Pr3Au3Sb4 (space group I-43d) was studied in HSE06 (remark: 4f levels left out), where its calculated energy gap equals 0.9 eV.
NbAtCl3 (space group Immm) was studied in HSE06, where its calculated energy gap equals 1.9 eV.
Within GW (G0W0 from r2SCAN), orthorhombic NaNb3O8 (space group Ibam) is found to have a calculated energy gap of 3.9 eV.
triclinic C10H16N2O7 (space group P1) was studied in HSE06, where its calculated energy gap equals 4.1 eV.
Within r²SCAN, tetragonal MoFeIr6 (space group P4/mmm) is found to have a calculated energy gap of 0.0 eV.
BaLa2CdO5 (space group I4/mcm) was studied in HSE06, where its calculated energy gap equals 4.3 eV.
Within HSE06, orthorhombic CuScSnSe3 (space group Cmcm) is found to have a calculated energy gap of 1.3 eV.
orthorhombic Se (space group P212121) was studied in HSE06, where its calculated energy gap equals 2.3 eV. Experiment gives Se (hexagonal selenium, P3121) a band gap of 1.8 eV (quoted experimental value).
trigonal Sr3P2 (space group P-3m1) was studied in r2SCAN+rVV10, where its calculated energy gap equals 1.0 eV.
trigonal LiYNi2Ge2 (space group P-3m1) was studied in HSE06, where its calculated energy gap equals 0.0 eV.
Ag2TeO3 (space group C2/m) was studied in HSE06, where its calculated energy gap equals 3.1 eV.
Within HSE06, tetragonal NaCuPS4 (space group I4/mcm) is found to have a calculated energy gap of 1.7 eV.
Within HSE06, monoclinic MgV2Rh3Sb3 (space group Cc) is found to have a calculated energy gap of 1.2 eV.
Within HSE06, monoclinic Li2NbO2N (space group C2/c) is found to have a calculated energy gap of 2.2 eV.
Within r²SCAN, monoclinic Gd4O4(BO3)Cl (space group P21/c) is found to have a calculated energy gap of 4.5 eV.
Within HSE06, monoclinic KMnTiCl6 (space group C2/c) is found to have a calculated energy gap of 2.7 eV.